compound & space group & case & experimental value & method & V/N [Å³/atom] \\
\hline
Mn$_2$Ba$_2$Sb$_2$O & P6$_3$/mmc & +2% biaxial strain in the (0001) plane & unstrained Mn2Ba2Sb2O (P63/mmc): volume 27.50 Å³/atom (diffraction) & DFT (PBEsol) & 27 \\
LiBaF3 & Pm-3m & - & - & DFT (r2SCAN) & 13 \\
SiPCl & P1 & +1.6% uniaxial strain along [001] & - & PET-MAD-S 1.6+D3(BJ) (machine-learned potential) & 26 \\
TiSiC$_2$ & P3m1 & +0.75% biaxial strain in the (0001) plane & - & r2SCAN+rVV10 & 12 \\